First-principles data

compound & symmetry & theory & formation enthalpy [eV per atom] & experimental value \\
\hline
Al$_{3}$CaBa$_{2}$Si$_{3}$ & P-62m, #189 & r2SCAN & -0.43 & - \\
Os$_{7}$Sc$_{4}$Si$_{6}$ & Im-3m, #229 & r2SCAN & -0.67 & - \\
Zr$_{5}$YC$_{2}$N & P3m1, #156 & rev-vdW-DF2 & -0.86 & - \\
Hf5CoIn3 & P63/mcm & r2SCAN & -0.23 & - \\
rubidium cadmium bromide & Pnma, #62 & PBE & -1.25 & formation enthalpy = -727 kJ/mol (by solution calorimetry) \\
manganese(II) nitride & I4/mmm, #139 & PBE & -0.26 & formation enthalpy = -194 kJ/mol (give or take 0.016, for the composition Mn₃N₁.₉₅, by oxide melt solution calorimetry) \\
Mn2GeRuO6 & R-3 & r2SCAN+U & -1.77 & - \\
InAlF6 & Imma & r2SCAN & -3.31 & - \\